Relaxed structures from a DFT study of interstitial Ru in MoTe2 (P63/mmc)

They can include metastable forms and reference structures, such as a clean host or a free molecule. Learned potentials proposed many of the starting structures, and made any amorphous part.

A periodic cell (Mo18RuTe36, charge +2), relaxed in r2SCAN+rVV10:
55
Lattice="10.6266 0 0 5.3133 9.2029 0 0 0 14.1809" pbc="T T T"
Te 5.415 0.94 1.596
Te 8.986 7.052 1.577
Te 12.318 7.161 1.553
Te 1.925 0.867 1.659
Te 6.986 4.134 1.672
Te 10.504 4.084 1.734
Te 3.416 4.017 1.843
Te 5.287 7.277 1.839
Te 8.822 1.088 1.883
Ru 10.711 0.264 3.53
Mo 3.811 1.725 3.527
Mo 6.926 2.153 3.528
Mo 12.07 2.774 3.529
Mo 5.308 5.115 3.527
Mo 8.672 5.158 3.528
Mo 12.205 5.383 3.527
Mo 7.536 8 3.527
Mo 10.642 8.145 3.529
Mo 13.812 8.071 3.53
Te 8.82 1.087 5.175
Te 3.417 4.018 5.21
Te 5.288 7.277 5.22
Te 10.502 4.083 5.32
Te 1.923 0.868 5.399
Te 6.985 4.134 5.383
Te 5.414 0.939 5.462
Te 8.987 7.052 5.478
Te 12.317 7.158 5.504
Te 3.543 2.041 8.829
Te 7.088 2.047 8.832
Te 10.63 2.036 8.829
Te 5.295 5.119 8.819
Te 8.847 5.102 8.836
Te 12.394 5.104 8.829
Te 7.079 8.163 8.835
Te 10.625 8.178 8.847
Te 14.166 8.181 8.824
Mo 1.776 1.015 10.621
Mo 5.32 1.03 10.62
Mo 8.865 1.02 10.622
Mo 3.542 4.089 10.62
Mo 7.069 4.099 10.621
Mo 10.63 4.085 10.623
Mo 8.855 7.148 10.623
Mo 5.306 7.159 10.62
Mo 12.406 7.155 10.621
Te 3.545 2.041 12.412
Te 7.088 2.044 12.411
Te 10.632 2.033 12.417
Te 5.297 5.117 12.419
Te 8.848 5.099 12.407
Te 12.395 5.104 12.412
Te 7.079 8.164 12.409
Te 10.626 8.176 12.398
Te 14.167 8.179 12.417

A periodic cell (Mo18RuTe36, charge +2, atomic moments summing to 1.9 μB), relaxed in r2SCAN+rVV10:
55
Lattice="10.6266 0 0 5.3133 9.2029 0 0 0 14.1809" pbc="T T T"
Te 10.627 4.217 1.588
Te 8.956 7.093 1.586
Te 12.319 7.106 1.573
Te 3.538 4.105 1.733
Te 7.103 4.104 1.696
Te 1.784 1.031 1.767
Te 5.321 1.01 1.754
Te 8.845 1.04 1.763
Te 5.32 7.141 1.769
Ru 10.624 0.003 3.527
Mo 3.565 2.074 3.527
Mo 7.067 2.099 3.528
Mo 10.622 2.485 3.529
Mo 5.336 5.06 3.528
Mo 8.866 5.122 3.529
Mo 12.362 5.155 3.529
Mo 7.456 7.957 3.526
Mo 13.793 7.966 3.528
Mo 10.642 8.091 3.527
Te 1.785 1.03 5.287
Te 5.322 1.009 5.303
Te 8.846 1.041 5.291
Te 3.539 4.102 5.323
Te 5.321 7.141 5.288
Te 7.103 4.102 5.361
Te 10.628 4.216 5.469
Te 8.955 7.092 5.471
Te 12.318 7.105 5.483
Te 3.54 2.043 8.822
Te 7.083 2.042 8.826
Te 10.625 2.043 8.829
Te 5.312 5.113 8.824
Te 8.851 5.11 8.841
Te 12.401 5.109 8.839
Te 7.082 8.182 8.828
Te 10.625 8.185 8.838
Te 14.167 8.182 8.829
Mo 1.775 1.028 10.621
Mo 5.314 1.032 10.622
Mo 8.857 1.027 10.623
Mo 3.551 4.087 10.62
Mo 7.081 4.089 10.621
Mo 10.63 4.088 10.623
Mo 5.316 7.16 10.619
Mo 8.854 7.165 10.622
Mo 12.404 7.165 10.622
Te 3.54 2.044 12.419
Te 7.082 2.043 12.418
Te 10.626 2.042 12.416
Te 5.311 5.114 12.415
Te 8.85 5.109 12.403
Te 12.403 5.108 12.404
Te 7.081 8.18 12.413
Te 10.625 8.185 12.407
Te 14.169 8.18 12.413

A periodic cell (Mo18RuTe36, atomic moments summing to 1.9 μB), relaxed in r2SCAN+rVV10 with forces of up to 0.15 eV/Å left:
55
Lattice="10.6266 0 0 5.3133 9.2029 0 0 0 14.1809" pbc="T T T"
Te 5.43 0.951 1.603
Te 8.983 7.051 1.621
Te 12.326 7.165 1.555
Te 1.949 0.863 1.662
Te 6.986 4.141 1.698
Te 10.514 4.066 1.726
Te 3.402 4.021 1.845
Te 5.293 7.267 1.85
Te 8.814 1.074 1.861
Ru 10.698 0.387 3.534
Mo 3.809 1.749 3.528
Mo 6.939 2.144 3.53
Mo 12.05 2.774 3.53
Mo 5.278 5.114 3.527
Mo 8.728 5.12 3.529
Mo 12.17 5.393 3.529
Mo 7.452 8.002 3.528
Mo 13.827 8.053 3.529
Mo 10.663 8.152 3.529
Te 8.81 1.074 5.202
Te 3.403 4.024 5.21
Te 5.292 7.266 5.207
Te 10.512 4.065 5.332
Te 1.949 0.864 5.398
Te 6.984 4.142 5.359
Te 8.983 7.051 5.435
Te 5.427 0.951 5.456
Te 12.324 7.165 5.503
Te 3.543 2.04 8.828
Te 7.09 2.045 8.829
Te 10.632 2.033 8.824
Te 5.297 5.112 8.818
Te 8.849 5.097 8.829
Te 12.392 5.101 8.825
Te 7.082 8.161 8.829
Te 10.624 8.175 8.843
Te 14.167 8.18 8.822
Mo 1.779 1.012 10.62
Mo 5.319 1.029 10.621
Mo 8.864 1.02 10.62
Mo 3.538 4.087 10.62
Mo 7.074 4.094 10.62
Mo 10.627 4.082 10.62
Mo 8.854 7.144 10.621
Mo 5.307 7.155 10.62
Mo 12.407 7.151 10.619
Te 3.543 2.041 12.415
Te 7.09 2.045 12.413
Te 10.632 2.033 12.416
Te 5.297 5.113 12.42
Te 8.849 5.097 12.412
Te 12.392 5.101 12.414
Te 7.082 8.163 12.411
Te 10.625 8.174 12.4
Te 14.167 8.179 12.417

A periodic cell (Mo18RuTe36, charge -2), relaxed in r2SCAN+rVV10:
55
Lattice="10.6266 0 0 5.3133 9.2029 0 0 0 14.1809" pbc="T T T"
Ru 3.517 2.021 0.615
Te 5.455 0.975 1.747
Te 3.567 4.231 1.741
Te 1.611 0.938 1.753
Te 8.852 1.036 1.821
Te 7.096 4.097 1.814
Te 10.633 4.089 1.814
Te 5.317 7.151 1.819
Te 8.856 7.169 1.813
Te 12.4 7.158 1.812
Mo 3.528 2.034 3.502
Mo 7.113 2.071 3.628
Mo 10.58 2.063 3.632
Mo 5.345 5.12 3.623
Mo 8.862 5.118 3.603
Mo 12.377 5.124 3.614
Mo 7.073 8.132 3.629
Mo 10.627 8.15 3.614
Mo 14.163 8.175 3.6
Te 1.806 1.044 5.34
Te 5.273 1.047 5.336
Te 3.545 4.041 5.337
Te 8.849 1.012 5.42
Te 7.109 4.107 5.412
Te 10.626 4.103 5.408
Te 5.301 7.156 5.417
Te 8.864 7.158 5.406
Te 12.405 7.161 5.408
Te 3.542 2.045 8.807
Te 10.611 2.049 8.777
Te 7.094 2.054 8.781
Te 5.327 5.114 8.783
Te 8.858 5.114 8.82
Te 12.384 5.116 8.78
Te 7.08 8.164 8.775
Te 10.623 8.166 8.778
Te 14.168 8.178 8.813
Mo 1.737 1.002 10.558
Mo 5.352 1.001 10.565
Mo 8.858 1.046 10.591
Mo 3.544 4.137 10.568
Mo 7.082 4.086 10.597
Mo 10.647 4.08 10.597
Mo 5.336 7.15 10.59
Mo 8.857 7.183 10.597
Mo 12.38 7.151 10.584
Te 3.536 2.041 12.321
Te 7.068 2.037 12.391
Te 10.642 2.03 12.392
Te 5.304 5.104 12.39
Te 8.861 5.114 12.384
Te 12.406 5.11 12.391
Te 7.08 8.198 12.393
Te 10.629 8.189 12.391
Te 14.165 8.176 12.369

A periodic cell (Mo18RuTe36, charge -1, atomic moments summing to 0.9 μB), relaxed in r2SCAN+rVV10 with forces of up to 0.13 eV/Å left:
55
Lattice="10.6266 0 0 5.3133 9.2029 0 0 0 14.1809" pbc="T T T"
Ru 3.524 2.033 0.59
Te 1.653 0.96 1.783
Te 5.421 0.984 1.779
Te 8.856 1.032 1.812
Te 7.088 4.093 1.807
Te 10.638 4.09 1.809
Te 3.558 4.202 1.778
Te 5.317 7.156 1.809
Te 8.858 7.171 1.808
Te 12.403 7.16 1.8
Mo 3.53 2.035 3.544
Mo 7.105 2.06 3.612
Mo 10.591 2.055 3.618
Mo 5.333 5.121 3.609
Mo 8.859 5.114 3.589
Mo 12.38 5.128 3.609
Mo 7.074 8.144 3.615
Mo 10.631 8.152 3.607
Mo 14.163 8.174 3.594
Te 5.291 1.035 5.35
Te 1.788 1.033 5.358
Te 8.85 1.012 5.41
Te 3.543 4.063 5.352
Te 7.105 4.103 5.4
Te 10.623 4.102 5.4
Te 5.302 7.156 5.409
Te 8.862 7.153 5.396
Te 12.408 7.163 5.407
Te 3.541 2.044 8.813
Te 7.095 2.055 8.781
Te 10.611 2.05 8.778
Te 5.328 5.115 8.783
Te 8.858 5.114 8.828
Te 12.382 5.117 8.78
Te 7.08 8.163 8.777
Te 10.624 8.163 8.779
Te 14.169 8.178 8.816
Mo 1.73 0.999 10.562
Mo 5.361 0.997 10.566
Mo 8.857 1.048 10.593
Mo 3.544 4.146 10.568
Mo 7.076 4.084 10.602
Mo 10.65 4.079 10.601
Mo 5.336 7.148 10.593
Mo 12.381 7.149 10.587
Mo 8.857 7.186 10.601
Te 3.538 2.041 12.286
Te 7.072 2.034 12.395
Te 10.634 2.029 12.395
Te 5.302 5.108 12.395
Te 8.858 5.113 12.382
Te 12.407 5.114 12.395
Te 7.074 8.193 12.396
Te 10.633 8.186 12.394
Te 14.165 8.177 12.37

A periodic cell (Mo18RuTe36, charge +1, atomic moments summing to 0.9 μB), relaxed in r2SCAN+rVV10 with forces of up to 0.14 eV/Å left:
55
Lattice="10.6266 0 0 5.3133 9.2029 0 0 0 14.1809" pbc="T T T"
Te 5.427 0.939 1.602
Te 8.971 7.056 1.587
Te 12.319 7.162 1.556
Te 1.936 0.874 1.657
Te 6.984 4.127 1.678
Te 10.507 4.088 1.743
Te 3.417 4.018 1.844
Te 5.281 7.271 1.847
Te 8.827 1.078 1.862
Ru 10.711 0.316 3.531
Mo 3.817 1.729 3.528
Mo 6.943 2.144 3.53
Mo 12.065 2.772 3.528
Mo 5.308 5.109 3.527
Mo 8.668 5.156 3.529
Mo 12.203 5.389 3.528
Mo 7.498 7.998 3.529
Mo 10.639 8.142 3.53
Mo 13.819 8.078 3.53
Te 8.826 1.078 5.197
Te 3.418 4.018 5.21
Te 5.28 7.269 5.213
Te 10.506 4.087 5.311
Te 1.936 0.875 5.402
Te 6.983 4.127 5.38
Te 5.426 0.938 5.457
Te 8.972 7.055 5.471
Te 12.318 7.159 5.501
Te 3.543 2.041 8.828
Te 7.09 2.045 8.831
Te 10.632 2.035 8.826
Te 5.297 5.114 8.82
Te 8.848 5.099 8.833
Te 12.392 5.102 8.826
Te 7.08 8.164 8.831
Te 10.624 8.176 8.846
Te 14.166 8.181 8.822
Mo 1.779 1.015 10.62
Mo 5.318 1.03 10.621
Mo 8.865 1.021 10.621
Mo 3.539 4.088 10.62
Mo 7.073 4.096 10.621
Mo 10.628 4.083 10.621
Mo 8.852 7.146 10.622
Mo 5.306 7.157 10.62
Mo 12.407 7.152 10.62
Te 3.543 2.042 12.414
Te 7.09 2.045 12.411
Te 10.632 2.035 12.416
Te 5.297 5.114 12.419
Te 8.848 5.098 12.41
Te 12.393 5.102 12.414
Te 7.08 8.165 12.41
Te 10.624 8.174 12.397
Te 14.166 8.18 12.417

A periodic cell (Mo18RuTe36, charge -1, atomic moments summing to 0.9 μB), relaxed in r2SCAN+rVV10 with forces of up to 0.14 eV/Å left:
55
Lattice="10.6266 0 0 5.3133 9.2029 0 0 0 14.1809" pbc="T T T"
Te 10.633 4.206 1.598
Te 8.953 7.113 1.604
Te 12.272 7.092 1.606
Te 5.329 1.031 1.725
Te 3.543 4.109 1.743
Te 1.792 1.04 1.818
Te 8.835 1.01 1.782
Te 7.138 4.122 1.76
Te 5.28 7.134 1.783
Mo 3.605 2.08 3.533
Mo 7.06 2.075 3.531
Mo 10.637 2.46 3.529
Mo 5.329 5.07 3.538
Mo 12.313 5.13 3.536
Mo 8.985 5.182 3.537
Mo 13.774 7.936 3.543
Mo 7.45 7.972 3.548
Mo 10.603 8.119 3.538
Ru 15.929 9.188 3.492
Te 1.791 1.032 5.237
Te 5.33 1.031 5.336
Te 8.848 1 5.258
Te 3.546 4.104 5.339
Te 7.137 4.114 5.311
Te 5.296 7.152 5.26
Te 10.632 4.194 5.473
Te 8.96 7.106 5.479
Te 12.269 7.089 5.475
Te 3.539 2.043 8.811
Te 7.083 2.044 8.818
Te 10.627 2.042 8.821
Te 5.311 5.109 8.816
Te 8.848 5.111 8.827
Te 12.403 5.109 8.826
Te 7.083 8.18 8.82
Te 10.624 8.188 8.832
Te 14.168 8.181 8.822
Mo 1.781 1.029 10.616
Mo 5.313 1.038 10.618
Mo 8.856 1.029 10.618
Mo 3.551 4.085 10.617
Mo 7.084 4.09 10.617
Mo 10.629 4.093 10.614
Mo 5.317 7.159 10.615
Mo 8.856 7.162 10.619
Mo 12.404 7.163 10.617
Te 3.538 2.044 12.423
Te 7.081 2.046 12.419
Te 10.627 2.045 12.411
Te 5.312 5.112 12.414
Te 8.851 5.108 12.407
Te 12.4 5.107 12.404
Te 7.082 8.182 12.412
Te 10.625 8.186 12.407
Te 14.169 8.179 12.41

A periodic cell (Mo18RuTe36, charge -1, atomic moments summing to 0.9 μB), relaxed in r2SCAN+rVV10 with forces of up to 0.11 eV/Å left:
55
Lattice="10.6266 0 0 5.3133 9.2029 0 0 0 14.1809" pbc="T T T"
Te 7.11 4.238 1.643
Te 5.436 7.146 1.643
Te 8.867 1.052 1.733
Te 5.261 1.167 1.69
Te 12.471 7.066 1.699
Te 8.814 7.152 1.74
Te 1.759 1.036 1.762
Te 3.592 4.142 1.814
Te 10.608 4.106 1.771
Ru 12.273 9.151 3.26
Mo 10.635 2.07 3.545
Mo 6.987 2.431 3.534
Mo 14.441 7.935 3.538
Mo 3.489 2.058 3.562
Mo 8.789 5.102 3.586
Mo 12.366 5.084 3.568
Mo 5.452 5.215 3.567
Mo 7.031 8.166 3.581
Mo 10.266 7.979 3.745
Te 8.764 0.992 5.192
Te 5.264 1.045 5.312
Te 3.576 4.127 5.318
Te 12.385 7.128 5.317
Te 1.735 1.054 5.372
Te 10.61 4.07 5.373
Te 7.068 4.166 5.491
Te 5.361 7.145 5.492
Te 8.67 7.069 5.571
Te 7.062 2.047 8.841
Te 10.597 2.045 8.832
Te 3.52 2.05 8.831
Te 5.289 5.117 8.848
Te 8.839 5.112 8.849
Te 12.376 5.115 8.832
Te 10.607 8.187 8.836
Te 14.146 8.185 8.839
Te 7.061 8.194 8.853
Mo 1.75 1.042 10.634
Mo 5.289 1.034 10.635
Mo 8.837 1.029 10.638
Mo 3.52 4.094 10.632
Mo 7.067 4.097 10.636
Mo 10.612 4.09 10.633
Mo 5.292 7.169 10.637
Mo 8.842 7.166 10.631
Mo 12.381 7.163 10.633
Te 7.061 2.049 12.429
Te 10.604 2.049 12.435
Te 3.516 2.053 12.432
Te 5.288 5.114 12.424
Te 8.841 5.118 12.423
Te 12.376 5.113 12.428
Te 7.07 8.189 12.423
Te 10.608 8.185 12.428
Te 14.146 8.184 12.432

A periodic cell (Mo18RuTe36, charge -2), relaxed in r2SCAN+rVV10:
55
Lattice="10.6266 0 0 5.3133 9.2029 0 0 0 14.1809" pbc="T T T"
Te 7.068 4.083 1.749
Te 10.6 4.069 1.736
Te 1.75 1.017 1.758
Te 5.29 1.011 1.761
Te 8.835 1.009 1.759
Te 3.522 4.088 1.756
Te 8.846 7.141 1.754
Te 12.377 7.138 1.751
Te 5.299 7.151 1.75
Mo 3.517 2.04 3.549
Mo 5.294 5.104 3.549
Mo 8.838 5.089 3.548
Mo 12.362 5.089 3.549
Mo 7.067 8.165 3.549
Mo 10.611 8.16 3.548
Mo 14.144 8.159 3.548
Mo 7.06 2.035 3.551
Mo 10.6 2.034 3.552
Te 1.751 1.016 5.343
Te 5.289 1.008 5.339
Te 8.834 1.008 5.344
Te 3.522 4.088 5.345
Te 7.066 4.083 5.349
Te 8.845 7.139 5.34
Te 12.378 7.138 5.345
Te 5.297 7.151 5.347
Te 10.598 4.071 5.364
Te 7.032 2 8.671
Te 3.615 2.07 8.72
Te 7.343 8.225 8.728
Te 12.351 5.018 8.844
Te 14.09 8.104 8.819
Te 10.733 8.213 8.805
Te 10.592 1.864 8.95
Te 5.297 5.035 8.922
Te 8.826 5.084 8.922
Mo 8.483 0.984 10.64
Mo 2.088 1.064 10.64
Mo 5.341 1.097 10.641
Mo 7.099 3.762 10.64
Mo 3.462 3.943 10.637
Mo 10.614 4.007 10.64
Ru 6.489 6.545 10.641
Mo 12.345 7.064 10.64
Mo 9.07 7.254 10.643
Mo 5.369 8.62 10.637
Te 10.592 1.862 12.326
Te 5.3 5.031 12.357
Te 12.352 5.016 12.436
Te 8.825 5.083 12.36
Te 14.091 8.103 12.459
Te 10.731 8.212 12.478
Te 7.031 1.997 12.609
Te 3.616 2.072 12.559
Te 7.34 8.226 12.554

A periodic cell (Mo18RuTe36, charge -2), relaxed in r2SCAN+rVV10:
55
Lattice="10.6266 0 0 5.3133 9.2029 0 0 0 14.1809" pbc="T T T"
Te 1.975 0.817 1.629
Te 5.422 0.964 1.631
Te 12.356 7.177 1.565
Te 6.994 4.119 1.716
Te 10.52 4.079 1.695
Te 8.97 7.063 1.669
Te 8.821 1.054 1.802
Te 3.389 4.035 1.845
Te 5.3 7.209 1.846
Ru 10.709 0.704 3.535
Mo 3.758 1.806 3.528
Mo 6.973 2.118 3.527
Mo 11.948 2.738 3.535
Mo 5.262 5.091 3.53
Mo 8.753 5.103 3.529
Mo 12.168 5.403 3.531
Mo 7.355 8.037 3.528
Mo 13.886 8.046 3.529
Mo 10.705 8.152 3.528
Te 3.39 4.036 5.216
Te 5.301 7.215 5.211
Te 8.816 1.056 5.258
Te 6.992 4.12 5.34
Te 1.979 0.818 5.435
Te 5.421 0.965 5.423
Te 10.518 4.082 5.369
Te 8.969 7.064 5.386
Te 12.353 7.178 5.495
Te 3.546 2.036 8.83
Te 7.09 2.038 8.828
Te 10.632 2.027 8.817
Te 5.299 5.103 8.807
Te 8.844 5.091 8.826
Te 12.391 5.098 8.821
Te 7.082 8.152 8.827
Te 10.625 8.171 8.833
Te 14.17 8.174 8.816
Mo 1.776 1.005 10.618
Mo 5.322 1.017 10.623
Mo 8.866 1.016 10.62
Mo 3.539 4.088 10.621
Mo 7.067 4.087 10.621
Mo 10.624 4.076 10.619
Mo 5.306 7.141 10.618
Mo 8.858 7.14 10.621
Mo 12.402 7.147 10.618
Te 3.544 2.037 12.414
Te 7.093 2.04 12.417
Te 10.634 2.029 12.418
Te 5.296 5.106 12.43
Te 8.846 5.091 12.416
Te 12.389 5.1 12.416
Te 7.08 8.156 12.413
Te 10.626 8.168 12.409
Te 14.169 8.173 12.418

A periodic cell (Mo38RuTe76, charge -2), relaxed in r2SCAN+rVV10:
115
Lattice="-12.3977 -9.2029 0 -14.1688 6.1353 0 -7.0844 0 -14.1809" pbc="T T T"
Ru -30.103 -1.016 -13.555
Te -17.852 -8.259 -12.458
Te -15.938 -4.942 -12.451
Te -28.186 -2.126 -12.46
Te -26.553 -5.131 -12.385
Te -23.017 -5.112 -12.382
Te -19.48 -5.111 -12.402
Te -24.765 -2.041 -12.385
Te -21.239 -2.041 -12.379
Te -17.722 -2.023 -12.383
Te -14.153 -2.024 -12.387
Te -10.628 -2.045 -12.384
Te -26.564 1.022 -12.403
Te -23.028 1.015 -12.383
Te -19.486 1.032 -12.381
Te -15.938 1.029 -12.384
Te -12.397 1.027 -12.394
Te -8.878 1.029 -12.386
Te -21.263 4.074 -12.388
Te -17.709 4.092 -12.407
Mo -15.936 -7.155 -10.69
Mo -19.528 -7.127 -10.584
Mo -28.341 -4.145 -10.586
Mo -24.79 -4.087 -10.593
Mo -21.24 -4.091 -10.591
Mo -17.759 -4.063 -10.581
Mo -14.115 -4.062 -10.583
Mo -26.512 -0.992 -10.581
Mo -23.009 -1.029 -10.58
Mo -19.474 -1.005 -10.58
Mo -15.936 -1.019 -10.593
Mo -12.395 -1.003 -10.587
Mo -8.854 -1.018 -10.597
Mo -24.8 2.039 -10.593
Mo -21.266 2.043 -10.584
Mo -14.154 2.038 -10.586
Mo -10.64 2.04 -10.585
Mo -17.711 2.057 -10.595
Mo -19.475 5.059 -10.587
Te -17.679 -8.163 -8.866
Te -15.935 -5.143 -8.865
Te -28.364 -2.028 -8.866
Te -23.017 -5.109 -8.8
Te -19.485 -5.111 -8.78
Te -12.388 -5.107 -8.781
Te -24.783 -2.05 -8.783
Te -21.239 -2.045 -8.789
Te -17.702 -2.032 -8.785
Te -14.164 -2.031 -8.788
Te -10.625 -2.043 -8.802
Te -23.03 1.022 -8.79
Te -19.48 1.039 -8.792
Te -15.941 1.029 -8.799
Te -12.397 1.025 -8.781
Te -8.863 1.022 -8.788
Te -21.261 4.093 -8.791
Te -17.71 4.087 -8.783
Te -14.161 4.088 -8.792
Te -12.427 -7.149 -5.367
Te -24.801 -4.117 -5.364
Te -21.248 -4.115 -5.365
Te -10.646 -4.07 -5.363
Te -23.026 -1.022 -5.356
Te -19.458 -1.015 -5.366
Te -21.233 2.064 -5.367
Te -19.478 -7.166 -5.334
Te -15.947 -7.154 -5.334
Te -17.708 -4.092 -5.334
Te -14.175 -4.084 -5.329
Te -15.932 -1.02 -5.328
Te -12.4 -1.017 -5.326
Te -8.854 -1.022 -5.328
Te -5.307 -1.015 -5.333
Te -17.703 2.047 -5.327
Te -14.171 2.039 -5.328
Te -10.627 2.038 -5.329
Te -15.942 5.115 -5.334
Mo -8.854 -5.064 -3.592
Mo -24.838 -2.068 -3.593
Mo -21.213 -2.068 -3.593
Mo -19.488 1.02 -3.55
Mo -14.173 -8.17 -3.542
Mo -23.024 -5.106 -3.548
Mo -19.487 -5.118 -3.545
Mo -15.941 -5.114 -3.533
Mo -12.392 -5.114 -3.549
Mo -17.708 -2.038 -3.543
Mo -14.167 -2.041 -3.527
Mo -10.632 -2.046 -3.538
Mo -7.075 -2.048 -3.543
Mo -15.937 1.021 -3.527
Mo -12.399 1.024 -3.527
Mo -8.853 1.023 -3.533
Mo -5.311 1.025 -3.53
Mo -17.709 4.095 -3.534
Mo -14.164 4.087 -3.541
Te -23.025 -1.024 -1.856
Te -12.383 -7.164 -1.756
Te -24.794 -4.073 -1.755
Te -21.252 -4.075 -1.757
Te -10.612 -4.101 -1.755
Te -7.096 -4.102 -1.755
Te -19.496 -1.029 -1.758
Te -15.938 -7.156 -1.733
Te -17.716 -4.088 -1.744
Te -14.16 -4.097 -1.739
Te -15.944 -1.025 -1.731
Te -12.394 -1.023 -1.731
Te -8.852 -1.028 -1.742
Te -5.314 -1.024 -1.735
Te -17.721 2.043 -1.741
Te -7.084 2.049 -1.736
Te -14.169 2.051 -1.73
Te -10.623 2.056 -1.737
Te -15.933 5.12 -1.741

A periodic cell (Mo18RuTe36, charge -1, atomic moments summing to 0.9 μB), relaxed in r2SCAN+rVV10 with forces of up to 0.11 eV/Å left:
55
Lattice="10.6266 0 0 5.3133 9.2029 0 0 0 14.1809" pbc="T T T"
Te 1.982 0.818 1.63
Te 5.416 0.962 1.631
Te 12.342 7.181 1.574
Te 7.002 4.109 1.703
Te 10.529 4.086 1.692
Te 8.96 7.054 1.664
Te 8.818 1.053 1.799
Te 5.289 7.22 1.845
Te 3.4 4.041 1.853
Ru 10.703 0.681 3.537
Mo 3.764 1.8 3.529
Mo 6.976 2.117 3.531
Mo 11.954 2.739 3.534
Mo 5.292 5.09 3.53
Mo 8.742 5.096 3.531
Mo 12.171 5.393 3.531
Mo 7.357 8.028 3.528
Mo 13.886 8.08 3.529
Mo 10.682 8.154 3.529
Te 3.402 4.041 5.21
Te 5.29 7.224 5.213
Te 8.813 1.054 5.266
Te 1.987 0.818 5.433
Te 5.413 0.96 5.429
Te 7.001 4.109 5.359
Te 10.528 4.089 5.372
Te 8.96 7.056 5.394
Te 12.341 7.182 5.485
Te 3.544 2.037 8.826
Te 7.088 2.038 8.829
Te 10.634 2.027 8.82
Te 5.298 5.104 8.812
Te 8.848 5.092 8.826
Te 12.393 5.099 8.823
Te 7.082 8.152 8.826
Te 10.622 8.171 8.835
Te 14.168 8.173 8.818
Mo 1.779 1.006 10.618
Mo 5.318 1.021 10.62
Mo 8.865 1.015 10.618
Mo 3.541 4.084 10.619
Mo 7.073 4.088 10.619
Mo 10.626 4.076 10.618
Mo 5.306 7.144 10.617
Mo 8.856 7.139 10.62
Mo 12.403 7.15 10.618
Te 3.543 2.037 12.414
Te 7.09 2.038 12.412
Te 10.633 2.029 12.415
Te 5.299 5.106 12.423
Te 8.849 5.093 12.412
Te 12.392 5.1 12.413
Te 7.08 8.156 12.411
Te 10.623 8.17 12.405
Te 14.168 8.173 12.416

A periodic cell (Mo18RuTe36, charge -1, atomic moments summing to 2.7 μB), relaxed in r2SCAN+rVV10 with forces of up to 0.24 eV/Å left:
55
Lattice="10.6266 0 0 5.3133 9.2029 0 0 0 14.1809" pbc="T T T"
Te 1.962 0.828 1.635
Te 5.375 0.927 1.593
Te 8.936 7.098 1.628
Te 12.346 7.181 1.572
Te 10.549 4.104 1.679
Te 8.807 1.046 1.774
Te 3.422 4.04 1.84
Te 7.065 4.076 1.773
Te 5.276 7.203 1.834
Ru 10.675 0.73 3.535
Mo 3.759 1.804 3.53
Mo 6.91 1.954 3.53
Mo 11.942 2.756 3.533
Mo 5.275 5.094 3.53
Mo 8.862 5.227 3.531
Mo 12.217 5.397 3.532
Mo 7.327 8.043 3.529
Mo 10.672 8.14 3.53
Mo 13.872 8.095 3.53
Te 3.425 4.04 5.223
Te 5.277 7.206 5.226
Te 8.804 1.049 5.289
Te 7.065 4.075 5.287
Te 1.964 0.829 5.428
Te 10.549 4.107 5.383
Te 8.935 7.1 5.431
Te 5.374 0.928 5.468
Te 12.346 7.183 5.489
Te 3.543 2.036 8.826
Te 7.087 2.037 8.827
Te 10.633 2.028 8.824
Te 5.303 5.1 8.808
Te 8.848 5.092 8.826
Te 12.395 5.097 8.824
Te 7.079 8.153 8.827
Te 10.622 8.169 8.838
Te 14.169 8.172 8.82
Mo 1.779 1.006 10.618
Mo 5.318 1.02 10.62
Mo 8.862 1.014 10.619
Mo 3.544 4.083 10.619
Mo 7.074 4.086 10.619
Mo 10.628 4.08 10.619
Mo 5.308 7.141 10.617
Mo 8.853 7.137 10.62
Mo 12.405 7.147 10.618
Te 3.543 2.037 12.414
Te 7.089 2.037 12.413
Te 10.633 2.03 12.414
Te 5.303 5.103 12.425
Te 8.848 5.093 12.413
Te 12.395 5.099 12.412
Te 7.079 8.156 12.409
Te 10.624 8.167 12.402
Te 14.169 8.172 12.414
